DFT results

## FeCo₅Pt₆ (space group No. 65)
MACE-MPA-0 (machine-learned potential) results
Hill-averaged shear modulus G_H: 106.5 GPa
aggregate Young's modulus Y (VRH): 276.9 GPa
Hill-averaged Poisson ratio: 0.300
speed of sound (longitudinal, polycrystalline): 4.910 km/s
shear sound speed (polycrystalline): 2.626 km/s
elastic Debye temperature θ_D: 365.6 K

## Li4Cd2PbSn (space group R-3m)
SevenNet-l3i5 (machine-learned potential) results
Hill-averaged shear modulus G_H: 7.25 GPa
aggregate Young's modulus Y (VRH): 20.19 GPa
C11: 47.84 GPa
C12: 25.33 GPa
C13: 20.97 GPa
C33: 51.39 GPa

## zinc-blende Si₀.₅Ge₀.₅ (space group No. 216)
GFN1-xTB (tight binding) results
Hill-averaged shear modulus G_H: 38.81 GPa
aggregate Young's modulus Y (VRH): 99.55 GPa
total-energy difference E − E_P63mc: -3.36 meV per atom

## ordered AlP₀.₅As₀.₅ (space group No. 198)
GFN1-xTB (tight binding) results
Hill-averaged shear modulus G_H: 36.10 GPa
aggregate Young's modulus Y (VRH): 91.78 GPa
C11: 117.5 GPa
C12: 41.52 GPa
C44: 34.90 GPa
Hill-averaged Poisson ratio: 0.271

## FeCoPtNi (space group Pmmm)
EAM (force field) results
Hill-averaged shear modulus G_H: 51.75 GPa
aggregate Young's modulus Y (VRH): 142.1 GPa
Hill-averaged Poisson ratio: 0.372
speed of sound (longitudinal, polycrystalline): 4.416 km/s
shear sound speed (polycrystalline): 1.992 km/s
elastic Debye temperature θ_D: 294.3 K

## HfNbO₄ (space group No. 65)
MACE-MPA-0 (machine-learned potential) results
Hill-averaged shear modulus G_H: 74.17 GPa
aggregate Young's modulus Y (VRH): 199.1 GPa
total-energy difference E − E_P4̄m2: -39.53 meV per atom
Hill-averaged Poisson ratio: 0.342
speed of sound (longitudinal, polycrystalline): 6.467 km/s
shear sound speed (polycrystalline): 3.169 km/s

## ordered Ge₀.₂Si₀.₈C (space group No. 119)
PET-MAD-S 1.6 (machine-learned potential) results
Hill-averaged shear modulus G_H: 171.1 GPa
aggregate Young's modulus Y (VRH): 399.9 GPa
C11: 463.5 GPa
C12: 17.40 GPa
C13: 124.8 GPa
C33: 350.6 GPa

## Sc₃Ga₂AlN₆ (space group No. 12)
PET-MAD-S 1.6 (machine-learned potential) results
Hill-averaged shear modulus G_H: 132.0 GPa
aggregate Young's modulus Y (VRH): 328.0 GPa

## lonsdaleite (C) (space group P63/mmc)
GGA-PBEsol results
Hill-averaged shear modulus G_H: 535.8 GPa
aggregate Young's modulus Y (VRH): 1154 GPa
C11: 1224 GPa
C12: 109.0 GPa
C13: 19.38 GPa
expt.: C (diamond, Fd-3m): shear modulus 530 GPa, Young's modulus 1000 GPa (type IIa)

## Nb₇NiSi₈ (space group No. 6)
MACE-MPA-0 (machine-learned potential) results
Hill-averaged shear modulus G_H: 59.68 GPa
aggregate Young's modulus Y (VRH): 160.8 GPa
Hill-averaged Poisson ratio: 0.347
speed of sound (longitudinal, polycrystalline): 6.278 km/s
shear sound speed (polycrystalline): 3.036 km/s
elastic Debye temperature θ_D: 412.2 K

## bcc Fe (space group Im-3m)
PET-OMat-S (machine-learned potential) results
Hill-averaged shear modulus G_H: 81.41 GPa
aggregate Young's modulus Y (VRH): 199.9 GPa
C11: 203.6 GPa
C12: 81.94 GPa
C44: 98.91 GPa
expt.: shear modulus 84 GPa (α, bcc), Young's modulus 197 GPa (refined iron), C11 233 GPa (single crystal, 293 K), C12 141 GPa (α, single crystal), C44 118 GPa (bcc, single crystal, 298 K)

## Pd₆GeSi₂ (space group No. 174)
MACE-MPA-0 (machine-learned potential) results
Hill-averaged shear modulus G_H: 48.95 GPa
aggregate Young's modulus Y (VRH): 133.3 GPa
C11: 221.4 GPa
C12: 131.3 GPa
C13: 142.4 GPa
C33: 179.6 GPa

## Zn₂NiO₃ (space group No. 164)
GGA-PBE results
Hill-averaged shear modulus G_H: 62.78 GPa
aggregate Young's modulus Y (VRH): 168.0 GPa
C11: 264.1 GPa
C12: 134.9 GPa
C13: 123.9 GPa
C33: 265.8 GPa

## CeIrAs (space group No. 194)
PET-OMat-S (machine-learned potential) results
Hill-averaged shear modulus G_H: 18.99 GPa
aggregate Young's modulus Y (VRH): 54.22 GPa
C11: 198.8 GPa
C12: 187.0 GPa
C13: 74.61 GPa
C33: 136.6 GPa

## GaAl₃As₃Sb (space group No. 44)
PET-OMat-S (machine-learned potential) results
Hill-averaged shear modulus G_H: 35.80 GPa
aggregate Young's modulus Y (VRH): 89.27 GPa
ω_max(Γ) of the simulation cell: 355.1 1/cm
total-energy difference E − E(ordered R3m): 1.852 meV per atom
Hill-averaged Poisson ratio: 0.247
empirical-model Hv: 5.407 GPa

## Cd2SeTe (space group P3m1)
PET-OMat-S (machine-learned potential) results
Hill-averaged shear modulus G_H: 14.01 GPa
aggregate Young's modulus Y (VRH): 37.50 GPa
C11: 58.31 GPa
C12: 31.42 GPa
C13: 25.77 GPa
C33: 65.26 GPa

## cinnabar (HgS) (space group P3221)
PET-MAD-S 1.6+D3(BJ) (machine-learned potential) results
Hill-averaged shear modulus G_H: 13.85 GPa
aggregate Young's modulus Y (VRH): 35.52 GPa
C11: 42.65 GPa
C12: 13.53 GPa
C13: 20.77 GPa
C33: 53.74 GPa
expt.: C11 35 GPa (α (cinnabar)), C12 7.02 GPa (α (cinnabar), single crystal, constant electric field), C13 8.66 GPa (cinnabar, single crystal), C33 48.6 GPa (α, 300 K)

## YScAuGa (space group F-43m)
PET-OMat-S (machine-learned potential) results
Hill-averaged shear modulus G_H: 14.27 GPa
aggregate Young's modulus Y (VRH): 40.38 GPa
C11: 102.6 GPa
C12: 67.27 GPa
C44: 12.38 GPa
Hill-averaged Poisson ratio: 0.415

## NiAl₅ (space group No. 123)
MACE-MPA-0 (machine-learned potential) results
Hill-averaged shear modulus G_H: 33.62 GPa
aggregate Young's modulus Y (VRH): 90.74 GPa
C11: 146.0 GPa
C12: 86.82 GPa
C13: 77.13 GPa
C33: 132.9 GPa

## rutile GeO2 (space group P42/mnm)
MACE-MPA-0 (machine-learned potential) results
Hill-averaged shear modulus G_H: 129.6 GPa
aggregate Young's modulus Y (VRH): 320.9 GPa
C11: 275.3 GPa
C12: 139.2 GPa
C13: 146.4 GPa
C33: 474.7 GPa
expt.: shear modulus 150.8 GPa (rutile structure, 298 K, isotropic average), Young's modulus 378 GPa (tetragonal), C11 337.2 GPa (rutile structure, 298 K), C12 188.2 GPa (single crystal, ultrasonics), C13 187.4 GPa (rutile structure, 298 K), C33 599.4 GPa (rutile structure, 298 K)

## HfZn (space group Pm-3m)
r²SCAN results
Hill-averaged shear modulus G_H: 53.56 GPa
aggregate Young's modulus Y (VRH): 140.7 GPa
C11: 159.6 GPa
C12: 108.8 GPa
C44: 87.81 GPa
Hill-averaged Poisson ratio: 0.314

## Sc₂O₃ (space group No. 167)
PET-MAD-S 1.6 (machine-learned potential) results
Hill-averaged shear modulus G_H: 86.77 GPa
aggregate Young's modulus Y (VRH): 224.4 GPa
C11: 315.1 GPa
C12: 154.2 GPa
C13: 110.9 GPa
C33: 260.4 GPa
expt.: Sc2O3 (Ia-3): shear modulus 90.52 GPa (sonic resonance); Sc2O3 (cubic, Ia-3): Young's modulus 220 GPa (293 K)

## MgCdZn₂Te₄ (space group No. 6)
PET-MAD-S 1.6+D3(BJ) (machine-learned potential) results
Hill-averaged shear modulus G_H: 17.49 GPa
aggregate Young's modulus Y (VRH): 46.25 GPa

## ordered W₀.₅Mo₀.₅O₃ (space group No. 4)
GGA-PBEsol results
Hill-averaged shear modulus G_H: 52.23 GPa
aggregate Young's modulus Y (VRH): 114.8 GPa

## Sc2AlBiO6 (space group R3)
MACE-MPA-0 (machine-learned potential) results
Hill-averaged shear modulus G_H: 60.90 GPa
aggregate Young's modulus Y (VRH): 161.5 GPa
C11: 259.6 GPa
C12: 131.8 GPa
C13: 101.6 GPa
C33: 217.4 GPa

## SrSnZr₂O₆ (space group No. 25)
SevenNet-l3i5 (machine-learned potential) results
Hill-averaged shear modulus G_H: 44.34 GPa
aggregate Young's modulus Y (VRH): 116.0 GPa
Hill-averaged Poisson ratio: 0.308
speed of sound (longitudinal, polycrystalline): 5.470 km/s
shear sound speed (polycrystalline): 2.880 km/s
elastic Debye temperature θ_D: 388.2 K

## YBa₂NbO₆ (space group No. 123)
MACE-MPA-0 (machine-learned potential) results
Hill-averaged shear modulus G_H: 65.29 GPa
aggregate Young's modulus Y (VRH): 166.2 GPa
C11: 242.5 GPa
C12: 69.28 GPa
C13: 63.75 GPa
C33: 221.4 GPa
expt.: YBa2NbO6 (Fm-3m): Young's modulus 217 GPa (nanoindentation)

## Ga₆P₅As (space group No. 146)
SevenNet-0 (machine-learned potential) results
Hill-averaged shear modulus G_H: 30.61 GPa
aggregate Young's modulus Y (VRH): 80.43 GPa
C11: 113.0 GPa
C12: 53.03 GPa
C13: 46.96 GPa
C33: 127.5 GPa

## CoPt3Ni2 (space group P2/m)
PET-OMat-S (machine-learned potential) results
Hill-averaged shear modulus G_H: 89.54 GPa
aggregate Young's modulus Y (VRH): 232.8 GPa
Hill-averaged Poisson ratio: 0.300
speed of sound (longitudinal, polycrystalline): 4.458 km/s
shear sound speed (polycrystalline): 2.382 km/s
elastic Debye temperature θ_D: 333.9 K

## Mg₂SnSe₃ (space group No. 164)
SevenNet-0 (machine-learned potential) results
Hill-averaged shear modulus G_H: 26.50 GPa
aggregate Young's modulus Y (VRH): 68.59 GPa
C11: 83.15 GPa
C12: 36.84 GPa
C13: 40.03 GPa
C33: 103.9 GPa

## GaAl₂NP₂ (space group No. 156)
PET-MAD-S 1.6 (machine-learned potential) results
Hill-averaged shear modulus G_H: 57.52 GPa
aggregate Young's modulus Y (VRH): 144.7 GPa
C11: 169.0 GPa
C12: 53.69 GPa
C13: 55.37 GPa
C33: 241.5 GPa

## PtNiAl₃ (space group No. 156)
MACE-MPA-0 (machine-learned potential) results
Hill-averaged shear modulus G_H: 75.24 GPa
aggregate Young's modulus Y (VRH): 192.9 GPa
C11: 226.9 GPa
C12: 95.38 GPa
C13: 97.33 GPa
C33: 304.1 GPa